Experimentally, Cu2CdGeS4 (orthorhombic, Pmn21) has a density of 4.6067 g/cm³ (from X-ray cell). Within r²SCAN, copper cadmium germanium sulfide [No. 121] is found to have a ρ_calc of 4.62 g/cc, an energy relative to the most stable decomposition products of -5 meV atom⁻¹ and a cohesive energy (E_coh) of 3.59 eV per atom.

TeI3Cl [No. 31] was studied in optB86b-vdW, where its net spin moment equals 0.00 μ_B/atom.

Within r²SCAN, Ti6In2O [No. 12] is found to have a largest atomic magnetic moment of 0.51 Bohr magnetons, a saturation magnetic polarisation Js of 0.00 T, a magnitude of the spin polarisation P at the Fermi energy of 0.00 % and an energy change from FM to the most stable non-FM ordering of -19 meV per magnetic atom.

When Zr (P63/mmc) is measured, the band gap is 0 eV (a metal, no gap). Within r²SCAN, α-zirconium is found to have a computed band gap Eg of 0.00 eV.

a PrIrIn2(170) slab [No. 63] was studied in r²SCAN, where its WF equals 3.43 eV.

CdAlSbTe [No. 160] was studied in r²SCAN with independent particles and HSE06's gap, where its spread in the absorption edge across light polarizations equals 0.18 eV, its high-frequency dielectric constant ε∞ in the independent-particle approximation equals 8.54, its theoretical maximum solar cell efficiency for a film 500 nm thick equals 19.6 % and its α(589 nm) equals 1.02 per μm.

magnesium thioaluminate [No. 62] (element: S, site: S2) was studied in the Bethe-Salpeter equation for an X-ray absorption spectrum (on r²SCAN's bands) (remark: at one of S's 3 sites), where its σ_abs at the first S K-edge XAS peak (BSE) equals 0.22 Mb.

Within r²SCANh, of the electrons alone, at long wavelengths, samarium orthoantimonate [No. 14] is found to have an optical anisotropy Δn of 0.055 and a n of 1.976.

As measured, MoSi2 (I4/mmm) has a bulk modulus of 193.5 GPa (tetragonal, about 96% dense, 6.041 g/cc). Within r²SCAN, α-MoSi2 [I4/mmm] is found to have a bulk elastic modulus of 220 GPa.

Within r²SCAN, from the optical spectrum, sodium thallide [No. 63] is found to have a plasma frequency of the conduction electrons of 5.21 eV.

The (11-23) surface of MgScAlO4 [R3m] was studied in r²SCAN, where its specific surface energy equals 1.69 J/m².

Within GGA-PBEsol, Tm3Fe2Ge3 [No. 63] is found to have a volume of 17.8 Å³/atom.